{"compound": "Fe3Si", "space_group": "Pm-3m, cubic", "observed": "Fe3Si (Fm-3m): formation enthalpy -103 kJ/mol, or -0.267 eV per atom (at 298 K, by metal solution calorimetry)", "method": "r2SCAN", "ΔH_f [eV/atom]": -0.20}
{"compound": "AlZn2Ta", "space_group": "P4/mmm, tetragonal", "method": "r2SCAN", "ε′(633 nm)": 11, "ε_2 at 633 nm": 17}